Calculated properties

- AcIr₃Zn₂ (#191): r2SCAN meta-GGA calculated energy band gap 0.00 eV
- Al₄SiC₄ (#62): HSE06 hybrid DFT calculated energy band gap 2.04 eV; vs expt.: Al4SiC4 (hexagonal, P63mc): band gap = 2.4 eV (single crystal, UV-Vis-NIR transmittance)
- ScIn₃S₆ (#146): HSE06 hybrid DFT calculated energy band gap 2.37 eV
- KAlTe2 (I4/mcm): HSE06 hybrid DFT calculated energy band gap 2.51 eV